TlCeMgCl₆ (P3̄1c) | HSE06 | computed energy band gap: 4.8 eV
CrV₂Te₃Se (Cm) | HSE06 | computed energy band gap: 0.2 eV
Li₆MnS₄ (P4₂/nmc) | HSE06 | computed energy band gap: 3.9 eV
CaBi₂RhO₆ (P2₁/c) | HSE06 | computed energy band gap: 0.9 eV
K3UBr6 (P21/c) | r2SCAN+U | computed energy band gap: 2.6 eV
Hf₃Pd₂Si₃ (Cmcm) | HSE06 | computed energy band gap: 0.0 eV
TlCr2HfO8 (P2/c) | r2SCAN+U | computed energy band gap: 0.0 eV
Li₂MgGeO₄ (lithium magnesium germanate) (Pmn2₁) | HSE06 | computed energy band gap: 5.8 eV [observed: band gap = 5.47 eV (orthorhombic Pmn2_1, powder, 300 K, diffuse reflectance spectroscopy)]